1. PbSnSe3 in P2_1/m, #11: G0W0 with spin-orbit coupling calculated electronic band gap 0.8 eV
2. rock-salt PbSe in Fm-3m, #225: r2SCAN meta-GGA calculated electronic band gap 0.7 eV; vs observed: band gap 0.27 eV (powder, diffuse reflectance)
3. K8Ru4Nb3SbO24 in Pm-3m, #221: r2SCAN meta-GGA calculated electronic band gap 0.0 eV
4. Li9La2As5 in P6_3mc, #186: HSE06 hybrid DFT calculated electronic band gap 1.5 eV
5. Mn23Be6 in R3m, #160: r2SCAN meta-GGA calculated electronic band gap 0.0 eV
6. Zn3Mo2N4 in P-3m1, #164: r2SCAN meta-GGA calculated electronic band gap 0.5 eV
7. LiMgZnCoMn2O8 in P4_3, #78: HSE06 hybrid DFT calculated electronic band gap 3.4 eV
8. BeCN2 in I-42d, #122: DD-RSH-CAM calculated electronic band gap 7.2 eV
9. Cu20Zn3Be7O40 in I-4m2, #119: HSE06 hybrid DFT calculated electronic band gap 1.6 eV
10. MgMn2N2 in C2/m, #12: HSE06 hybrid DFT calculated electronic band gap 0.0 eV
11. Ru3AlSb4 in P-4n2: r²SCAN+rVV10 calculated electronic band gap 0.0 eV
12. TeO2 in P-42_1m, #113: r²SCAN+D4 calculated electronic band gap 3.2 eV; vs observed: TeO2 (α, P41212): optical gap 3.75 eV
13. Ta3Mo12Co in Pm-3m, #221: r2SCAN meta-GGA calculated electronic band gap 0.0 eV
14. TiCoNi2Sb4 in P3m1, #156: r²SCAN+rVV10 calculated electronic band gap 0.0 eV
15. Ti2Mn4AlSi in P4/mmm, #123: r2SCAN meta-GGA calculated electronic band gap 0.0 eV
16. GdScB4 in P6/mmm, #191: r2SCAN meta-GGA calculated electronic band gap 0.0 eV
17. Al6TaV3O16 in P1, #1: HSE06 hybrid DFT calculated electronic band gap 3.2 eV
18. Sr2AuSb in Fm-3m, #225: HSE06 hybrid DFT calculated electronic band gap 0.8 eV
19. NiTiSiO5 in Cc: r²SCAN+U calculated electronic band gap 3.2 eV
20. SrLa2Al2VO9 in I4/mmm, #139: HSE06 hybrid DFT calculated electronic band gap 1.0 eV
21. B3NO6 in P1, #1, start: HSE06: GW (G0W0@HSE06) calculated electronic band gap 6.0 eV
22. Cu2FeSc3O7 in R3m, #160: HSE06 hybrid DFT calculated electronic band gap 2.1 eV
23. KLaReTcO6 in P2_1/m, #11: HSE06 hybrid DFT calculated electronic band gap 1.8 eV
24. Lu2O3 in P4_2/nmc, #137: r²SCAN+rVV10 calculated electronic band gap 3.1 eV; vs observed: Lu2O3 (cubic, Ia-3): band gap 5.8 eV